First-principles data

21R-SiC, W substitutional on Si (WSi) (site 3 of 7), 3.57% W; DFT-r2SCAN; lattice parameter a 3.089 angstrom; unit cell dimension c 53.15 angstrom; mean distance between the dopant and its 4 nearest neighbours 2.002 angstrom; change in cell volume per atom 1.206 %
AcFBrI, 2D sheet; DFT-r2SCAN; lattice parameter a 4.416 angstrom; thickness d from the bottommost to the topmost atom 4.258 angstrom
W$_{2}$SSe$_{3}$ [Pmm2]; r2SCAN+D3(BJ); lattice parameter a 3.264 angstrom; lattice parameter b 12.95 angstrom; unit cell dimension c 5.650 angstrom
Ba2Ga3Si [P-6m2]; DFT-r2SCAN; lattice parameter a 4.329 angstrom; unit cell dimension c 10.29 angstrom; crystal density 5.089 g/cc; mean distance to the closest neighbouring atom 2.858 angstrom; shortest interatomic distance 2.499 angstrom
HfGa2-type Al$_{2}$Ti, W substitutional on Ti (WTi), 1 in 8; DFT-r2SCAN; lattice parameter a 3.937 angstrom; unit cell dimension c 24.11 angstrom; mean distance between the dopant and its 12 nearest neighbours 2.808 angstrom; change in cell volume per atom -0.844 %
TiZr$_{2}$HfN$_{2}$ [Amm2]; DFT-PBEsol; lattice parameter a 3.197 angstrom; lattice parameter b 7.618 angstrom; unit cell dimension c 7.215 angstrom; crystal density 8.255 g/cc; mean distance to the closest neighbouring atom 2.165 angstrom; shortest interatomic distance 2.101 angstrom
Hg$_{4}$Cd$_{2}$MgTe$_{7}$ [P1], In substitutional on Hg (InHg) (site 2 of 4), 1 in 8; DFT-r2SCAN; lattice parameter a 4.674 angstrom; lattice parameter b 10.38 angstrom; unit cell dimension c 11.35 angstrom; mean distance between the dopant and its 4 nearest neighbours 2.868 angstrom; change in cell volume per atom 1.272 %
InNaRb$_{2}$F$_{6}$ [Fm$\bar{3}$m], Mn substitutional on Na (MnNa), 1 in 4; DFT-r2SCAN; lattice parameter a 8.675 angstrom; mean distance between the dopant and its 6 nearest neighbours 2.143 angstrom; change in cell volume per atom 0.558 %
orthorhombic Bi$_{2}$SiO$_{5}$ [Cmc2$_{1}$], Ti substitutional on Bi (TiBi), 1 in 8; DFT-HSE06; lattice parameter a 15.38 angstrom; lattice parameter b 5.505 angstrom; unit cell dimension c 5.354 angstrom; mean distance between the dopant and its 6 nearest neighbours 2.206 angstrom; change in cell volume per atom 0.570 %
Ni$_{7}$PdGeSi$_{7}$ [Pm]; DFT-r2SCAN; lattice parameter a 5.687 angstrom; lattice parameter b 3.347 angstrom; unit cell dimension c 10.47 angstrom
HgMg$_{3}$S$_{4}$ [Cmmm], As substitutional on S (AsS) (next to 2 Hg and 4 Mg), 1 in 16; DFT-r2SCAN; lattice parameter a 7.476 angstrom; lattice parameter b 10.82 angstrom; unit cell dimension c 3.744 angstrom; mean distance between the dopant and its 6 nearest neighbours 2.711 angstrom; change in cell volume per atom 1.479 %
LiYbS2 [R-3m]; DFT-r2SCAN; lattice parameter a 3.858 angstrom; unit cell dimension c 18.29 angstrom [measured: a = 3.842, c = 18.54 Å]
HgTeSe$_{2}$ [C2/m]; r2SCAN+D3(BJ); lattice parameter a 7.831 angstrom; lattice parameter b 3.982 angstrom; unit cell dimension c 7.462 angstrom
Hf5In [P4/mmm]; DFT-r2SCAN; lattice parameter a 3.139 angstrom; unit cell dimension c 13.55 angstrom; crystal density 12.53 g/cc; mean distance to the closest neighbouring atom 3.132 angstrom; shortest interatomic distance 3.129 angstrom
WO$_{3}$ [Pm$\bar{3}$m], Sn substitutional on W (SnW), 1 in 8; DFT-r2SCAN; lattice parameter a 3.835 angstrom; mean distance between the dopant and its 6 nearest neighbours 2.001 angstrom; change in cell volume per atom 2.159 %
delafossite CuInO2 [R-3m], As substituting for O, 1 in 14; DFT-r2SCAN; lattice parameter a 3.358 angstrom; unit cell dimension c 17.80 angstrom; average nearest-neighbor distance at the doped site 2.094 angstrom; change in cell volume per atom 5.276 %
LaIr4Se8 [R-3m], Cl substituting for Se (site 1 of 2), 1 in 16; DFT-r2SCAN; lattice parameter a 7.572 angstrom; unit cell dimension c 18.70 angstrom; mean distance between the dopant and its 3 nearest neighbours 2.572 angstrom; change in cell volume per atom 0.341 %
CaMoO4 [C2/m], Na substituting for Ca (site 1 of 2), 1 in 4; DFT-PBEsol; lattice parameter a 10.71 angstrom; lattice parameter b 10.33 angstrom; unit cell dimension c 7.448 angstrom; mean distance between the dopant and its 6 nearest neighbours 2.417 angstrom; change in cell volume per atom 0.748 %
Sn$_{2}$Ag$_{2}$La [P4/nmm]; DFT-r2SCAN; lattice parameter a 4.625 angstrom; unit cell dimension c 11.55 angstrom
Cs2InCl5 [P4/mmm]; DFT-r2SCAN; lattice parameter a 7.460 angstrom; unit cell dimension c 5.192 angstrom
WBa$_{2}$O$_{3}$F$_{4}$ [Cc], H substitutional on O (HO) (site 2 of 3), 1 in 12; DFT-HSE06; lattice parameter a 11.54 angstrom; lattice parameter b 9.509 angstrom; unit cell dimension c 7.214 angstrom; average nearest-neighbor distance at the doped site 1.762 angstrom; change in cell volume per atom 0.126 %
post-perovskite MgGeO$_{3}$ [Cmcm], Fe substitutional on Ge (FeGe), 16.7% Fe; DFT-PBEsol; lattice parameter a 2.819 angstrom; lattice parameter b 9.323 angstrom; unit cell dimension c 6.930 angstrom; mean distance between the dopant and its 6 nearest neighbours 1.890 angstrom; change in cell volume per atom -0.764 %
Eu2RuH6 [Fm-3m]; DFT-PBEsol; lattice parameter a 7.341 angstrom; crystal density 6.902 g/cc; mean distance to the closest neighbouring atom 1.917 angstrom; shortest interatomic distance 1.723 angstrom [measured: a = 7.566 Å (Sr2RuH6 type, X-ray powder diffraction)]
Al$_{4}$Ru$_{5}$Ta [P4/mmm]; DFT-r2SCAN; lattice parameter a 3.042 angstrom; unit cell dimension c 14.95 angstrom
BiSnRb [P6$_{3}$mc], Pb substitutional on Sn (PbSn), 1 in 8; DFT-r2SCAN; lattice parameter a 4.595 angstrom; unit cell dimension c 13.59 angstrom; mean distance between the dopant and its 3 nearest neighbours 3.072 angstrom; change in cell volume per atom 0.414 %
SnHf$_{2}$S$_{3}$Se$_{3}$ [P3m1], In substitutional on Sn (InSn), 1 in 4; r2SCAN+D3(BJ); lattice parameter a 3.704 angstrom; unit cell dimension c 18.00 angstrom; mean distance between the dopant and its 6 nearest neighbours 2.618 angstrom; change in cell volume per atom -0.939 %
monoclinic NbAlO$_{4}$, Hf substitutional on Al (HfAl), 1 in 6; DFT-r2SCAN; lattice parameter a 12.25 angstrom; lattice parameter b 3.802 angstrom; unit cell dimension c 6.576 angstrom; mean distance between the dopant and its 6 nearest neighbours 2.063 angstrom; change in cell volume per atom 3.450 %
Ca2Zn4InGa3 [P-4m2], Sn substituting for In, 1 in 4; DFT-r2SCAN; lattice parameter a 4.174 angstrom; unit cell dimension c 11.27 angstrom; mean distance between the dopant and its 8 nearest neighbours 2.841 angstrom; change in cell volume per atom 0.015 %
CrMnAl [I4mm]; DFT-r2SCAN; lattice parameter a 2.843 angstrom; unit cell dimension c 8.738 angstrom
HgGeSe [P2$_{1}$/m]; DFT-PBEsol; lattice parameter a 3.952 angstrom; lattice parameter b 3.952 angstrom; unit cell dimension c 8.936 angstrom; crystal density 8.380 g/cc; mean distance to the closest neighbouring atom 2.676 angstrom; cell angle beta (conventional cell) 90.19 degrees
fluorite-type PtAl2, bismuth atom occupying an aluminum lattice site, 1/16 substitution; DFT-r2SCAN; lattice parameter a 5.966 angstrom; mean distance between the dopant and its 4 nearest neighbours 2.692 angstrom; change in cell volume per atom 3.146 %
Mo$_{3}$Nb$_{3}$CN$_{5}$ [P3m1]; DFT-r2SCAN; lattice parameter a 2.948 angstrom; unit cell dimension c 16.55 angstrom